H3B3O6 (Pnma): theory against experiment

### Density
| source | value | notes |
|---|---|---|
| r²SCAN+rVV10 | 1.95 g/cm³ | calculated |
| expt. | 1.784 g/cm³ | orthorhombic, single crystal |
| expt. | 1.78 g/cm³ | III, orthorhombic |

### Formation energy
| source | value | notes |
|---|---|---|
| r²SCAN+rVV10 | -2.02 eV/atom | calculated |
| expt. | -789 kJ/mol for HBO2, or -2.04 eV/atom | formation enthalpy, orthorhombic, HBO2-III, 298.15 K |
| expt. | -791 kJ/mol for HBO2, or -2.05 eV/atom | formation enthalpy, orthorhombic, form III, 298.15 K, solution calorimetry in water |

### Volume
| source | value | notes |
|---|---|---|
| r²SCAN+rVV10 | 9.31 Å³/atom | calculated |
| expt. | 9.94 Å³/atom | diffraction |
| expt. | 10.17 Å³/atom | diffraction |